Simulation summary

Q: What does DFT (PBEsol) give for palladium diarsenide (#205)?
A: The N(E) within ~0.4 eV of EF is 0.241 states/eV per atom.

Task: estimate the DFT (PBEsol) result for H_{i}^{×} in O3-NaO2Rh (#166) (periodic cell with 28 atoms).
Answer: net spin magnetisation per cell 1 μB and largest local magnetic moment (spin contribution) 0.559 μB

Task: estimate the PBE+D3 result for a nanosheet of diantimony triselenide (#62) (layer count 3).
Answer: calculated smallest valence-to-conduction band gap at the same k-point 0.862 eV
In experiments on bulk Sb2Se3 (Pnma), the smallest direct gap is 1.22 eV.

Task: estimate the DFT (r2SCAN) result for Si_{In} in defect stannite zinc indium selenide (doped with 10% silicon).
Answer: calculated widest band gap in the vicinity of the Fermi level 1.209 eV and calculated ε(lowest unoccupied) − ε(highest occupied) 0.000 eV
In experiments on ZnIn2Se4 (I-42m), the band gap is 1.82 eV (film, 293 K, optical absorption).